{"formula": "TiGeSi", "sg": "Imm2", "case": "Al atom occupying a Ge lattice site (AlGe), 20% Al substitution", "xc": "PBE", "electronic density of states near the Fermi level (within about 0.4 eV) [states/eV per atom]": 0.594}
{"formula": "ordered Zn₀.₂₅Cd₀.₇₅Te", "sg": "P4̄3m", "xc": "vdW-DF-cx", "calculated electronic band gap [eV]": 0.77}
{"formula": "In₄Ga₂As₅P", "sg": "Cm", "xc": "r²SCAN", "density [g/cm3]": 5.348, "mean NN distance [Å]": 2.498, "unit-cell parameter a [Å]": 7.260, "lattice parameter b [Å]": 12.57, "cell parameter along the c axis [Å]": 7.260, "cell angle beta (conventional cell) [deg]": 109.8}
{"formula": "cesium lead bromide", "sg": "Amm2", "xc": "PET-MAD-S 1.6 (machine-learned potential)", "volume per atom [Å³ per atom]": 40.7, "observed": "CsPbBr3 (Pnma): volume 39.66 Å³/atom (293 K, diffraction)"}
{"formula": "MgCdSe2", "sg": "I-42d", "case": "(110) surface, 4.2 Å film", "xc": "PBE0@PBE", "CBM depth below vacuum [eV]": 3.04}
{"formula": "α-tin monoxide", "case": "nanosheet, 2 layers thick", "xc": "WC", "CBM depth below vacuum [eV]": 3.50, "observed": "SnO (P4/nmm): electron affinity 3.8 eV (printed film about 4 nm thick, UPS)"}
{"formula": "ferrous chloride", "sg": "R3̄m", "xc": "rev-vdW-DF2", "volume per atom [Å³ per atom]": 20.3, "observed": "volume 21.91 Å³/atom (diffraction)"}
{"formula": "In2AlP3", "sg": "P3m1", "case": "Ge substituting for P (next to 1 Al and 3 In), 1 in 12", "xc": "RPBE", "remark": "doubtful: the moment doesn't fit the electron count, so bands are partly filled on this k-mesh", "calculated widest gap in the density of states around EF [eV]": 0.682, "calculated energy gap between occupied and unoccupied states [eV]": 0.000}
{"formula": "YTi2Ga4", "sg": "I4/mmm", "case": "neutral Ti-on-Ga antisite, 28-atom cell", "xc": "LDA", "average nearest-neighbor outward relaxation at the defect site [Å]": -0.015, "maximum host-atom displacement Δr_max [Å]": 0.150}
{"formula": "NiO", "sg": "P42/mmc", "case": "(101) surface, 4.9 Å film", "xc": "RPBE", "workfunction [eV]": 4.92, "observed": "NiO (Fm-3m): work function 6.3 eV (photoemission spectroscopy)"}
{"formula": "rock-salt AgCl", "sg": "Fm-3m", "case": "(110) surface, 3.9 Å film", "xc": "HSE06@PBE", "ionization potential (IP) [eV]": 7.17, "observed": "AgCl (Fm-3m): ionisation energy 6 eV (photoemission threshold)"}
{"formula": "Na₂PdC₂(112̄0) slab", "sg": "P3̄m1", "case": "d_slab = 6.7 Å", "xc": "r²SCAN", "γ_surf [J/m^2]": 0.51}
{"formula": "SnSSe", "sg": "P2₁/m", "case": "nanosheet, 2 layers thick", "xc": "PBE+D3(BJ)", "ionization potential (IP) [eV]": 6.04}
{"formula": "GeSi₅", "sg": "C2/m", "case": "As atom occupying a Si lattice site (AsSi) (site 2 of 5), substituted fraction x = 1/30", "xc": "PBE", "remark": "doubtful: it includes the strain energy of another functional's geometry", "substitution energy [eV]": 0.32}
{"formula": "WRe2S6", "case": "sheet", "xc": "r²SCAN", "workfunction [eV]": 4.22}
{"formula": "Zr₂InN₃", "sg": "Immm", "xc": "rSCAN", "calculated electronic band gap [eV]": 0.00}